First-principles data

Crystal & Space group & Case & Theory & Remark & Result & lab value \\
\hline
LiSn$_2$As$_2$ & R$\bar{3}$m & - & PET-MAD-S 1.6 (machine-learned potential) & - & C$_{44}$ 10.58 GPa; Poisson's ratio (Hill) 0.291; longitudinal acoustic velocity (polycrystalline average) 3.385 km/s; S-wave velocity of the polycrystalline material 1.838 km/s; Debye temperature Θ$_D$ from the average sound velocity 213.1 K & - \\
BaPbZr2O6 & P4/mmm & -4.5% uniaxial strain along [110], other dimensions held & DFT-LDA & - & electron band mass 0.45 m_0 & - \\
AlCu & P4/nmm & - & GGA-PBE & - & atomic volume 13.9 Å³ per atom & AlCu (C2/m): volume 14.03 Å³/atom (diffraction) \\
RuIrSi4 & R-3m & - & PET-OMat-S (machine-learned potential) & doubtful: it relaxed to a cell whose proportions differ from the given one's by over 8% & atomic volume 15.5 Å³ per atom & - \\
TlCu$_7$O$_4$ & C2/m & - & MACE-MPA-0 (machine-learned potential) & - & B$_0$ 72 GPa & - \\
TaNbO5 & Pmc21 & - & LAK & - & calculated VBM–CBM gap 3.29 eV & - \\
Sc$_2$InN$_3$ & Immm & -3.6% uniaxial strain along [100] & SevenNet-l3i5 (machine-learned potential) & - & E$_{strained}$ − E$_{unstrained}$ 15.20 meV per atom; uniaxial tensile stress (negative in compression) -11.41 GPa & - \\
ordered CdSe$_{0.5}$Te$_{0.5}$ & P$\bar{4}$m2 & - & GGA-PBEsol & - & B$_0$ 46 GPa & - \\
TiPdSi$_2$ & Pmn2$_1$ & - & MS2 & - & density of states within about 0.2 eV of the Fermi energy 0.397 states/eV per atom & - \\
Lu$_2$Mn$_{17}$C$_3$ & R$\bar{3}$m & - & GGA-PBE & - & cell parameter a 8.494 Å; lattice parameter c 12.49 Å & - \\
LaTiFe$_4$Si$_4$ & C2/m & +1.5% uniaxial strain along [010] & GGA-PBE & - & calculated VBM–CBM gap 0.00 eV & - \\
MnFe$_2$F$_9$ & C2/m & - & PBE+U & - & cell parameter a 9.648 Å; b-axis length 5.497 Å; lattice parameter c 6.744 Å; angle between the a and c axes of the conventional cell 91.10 deg & - \\
Al$_4$P$_2$AsSb & Pmm2 & at 1.5 GPa & DFT-LDA & - & atomic volume 22.0 Å³ per atom & - \\
Pb2FeNbO6 & P4/mmm & - & r²SCAN & - & density of states within about 0.2 eV of the Fermi energy 0.109 states/eV per atom; spin polarization near the Fermi level -43.00 %; maximum local spin moment 4.041 μ_B & PbFe0.5Nb0.5O3 (alloy, rhombohedral perovskite, R3): ordered moment 0.8 μB (polycrystal, for Fe, 77 K, neutron diffraction) \\
Ag5AuIn2 & C222 & +1.6% uniaxial strain along [010], other dimensions held & GGA-PBEsol & doubtful & E$_{strained}$ − E$_{unstrained}$ 1.440 meV per atom & - \\
GdCo9Ge2 & I41/amd & - & PBE+U & - & net magnetization 0.25 μB/atom & - \\
PtSSe & - & sheet & GGA-PBEsol & doubtful & electron affinity 4.78 eV & - \\
HfTaNb$_4$N$_6$ & P3m1 & - & PET-OMat-S (machine-learned potential) & - & atomic volume 11.2 Å³ per atom & - \\
CdInGaTe$_4$ & P222 & - & PBEsol+D3(BJ) & - & B$_0$ 42 GPa & - \\
MnCoNi$_6$ & P4/mmm & +1.5% biaxial strain in the (001) plane & GGA-PBE & - & cell parameter a 3.598 Å; lattice parameter c 7.003 Å; theoretical density 8.536 g/cc; average distance from each atom to its closest neighbor 2.495 Å; shortest center-to-vertex distance in the Ni coordination polyhedron 2.480 Å; first-shell Ni bond distance (max.) 2.544 Å & - \\
ordered TaGe$_{0.5}$Sn$_{0.5}$ & P$\bar{6}$m2 & - & r²SCAN & - & E$_f$ 1.25 eV/atom & - \\
tetragonal lithium indium oxide & - & -1.5% biaxial strain in the (001) plane & GGA-PBEsol & - & cell parameter a 4.274 Å; lattice parameter c 9.524 Å; theoretical density 5.870 g/cc; average distance from each atom to its closest neighbor 2.145 Å; shortest center-to-vertex distance in the Li coordination polyhedron 2.145 Å; first-shell Li bond distance (max.) 2.562 Å & unstrained LiInO2 (tetragonal, α-LiFeO2 type, I41/amd): a = 4.316, c = 9.347 Å (X-ray diffraction) \\
alpha-zirconium & - & -1.5% biaxial strain in the (10-10) plane & EAM (force field) & - & wavenumber of the lowest-lying optical phonon at the Brillouin zone centre (negative if imaginary) 82.63 cm⁻¹ & - \\
24R-silicon carbide & - & +1.5% biaxial strain in the (0001) plane & PET-OMAD-S (machine-learned potential) & - & E$_{strained}$ − E$_{unstrained}$ 7.976 meV per atom; average in-plane normal stress (+ tensile, − compressive) 8.011 GPa & - \\